First-principles data

formula, space group, system, functional, remark, result, measured
zirconium nitride (ZrN), P6₃/mmc, "(10-10) slab, t_film = 11.0 Å", DFT-PBE, -, work function Φ 3.94 eV, ZrN (Fm-3m): work function = 3.9 eV
Bh-ordered CoPt, -, -, MACE-MPA-0 (machine-learned potential), -, mean atomic volume 13.7 Å^3/atom, CoPt (P4/mmm): volume = 13.34 Å³/atom (diffraction)
chalcopyrite ZnGeAs₂, I-42d, -, DFT-PBE, -, unit-cell parameter a 5.751 Å; c 11.36 Å, "a = 5.672, c = 11.153 Å (chalcopyrite, 298 K)"
TaV₂ Laves phase, Fd-3m, "Vac(Ta)×, in the tantalum-rich limit, using a cell of 24 atoms", DFT (LDA), doubtful: it includes the strain energy of another functional's geometry, formation energy 5.94 eV, -
cesium potassium gallium chloride (Cs₂KGaCl₆), F-43m, -, PBE+D4, doubtful: it includes the strain energy of another functional's geometry, "energy of mixing ΔE_mix (reference states: Cs₃GaCl₆ and K₃GaCl₆, both in space group Fm-3m) 37.03 meV atom⁻¹", -
lithium strontium gallium telluride (Li₃SrGaTe₄), P-43m, "Ga(Te)×, 36 atoms per supercell, pure elements as reference", DFT-PBEsol, doubtful: it includes the strain energy of another functional's geometry, formation energy 2.22 eV, -
ordered MoS₁.₅Se₀.₅, P-1, "Fe(Mo) (next to 4 S and 2 Se), site fraction 1/8", MS2, -, total spin magnetic moment of the cell 2 Bohr magnetons; maximum local spin moment 1.725 Bohr magnetons, -
tantalum nitride (TaN), -, "(11-20) film, thickness ≈ 7 Å", DFT-r2SCAN, -, "near-Fermi-level density of states (DOS, window half-width ≈ 0.2 eV) 0.486 states/eV per atom", -
Ge2AsP, -, sheet, HSEsol, doubtful, ionization potential 5.81 eV, -
Si2CGe, Pmn21, "(110) surface, 12.7 Å film", DFT-r2SCAN, doubtful: it includes the strain energy of another functional's geometry, surface energy γ 1.71 J/m², -
SbInSe₂Te, R3m, "Se(Sb)×, 35 atoms/cell", DFT (LDA), doubtful, total spin magnetic moment of the cell 0.434 Bohr magnetons; maximum local spin moment 0.099 Bohr magnetons, -
titanium telluride (TiTe₂), R3m, "sheet, number of layers: 4", rev-vdW-DF2, -, mean NN distance 2.789 Å; height difference Δz between the highest and lowest atoms 23.68 Å; average layer spacing d_avg 6.712 Å, -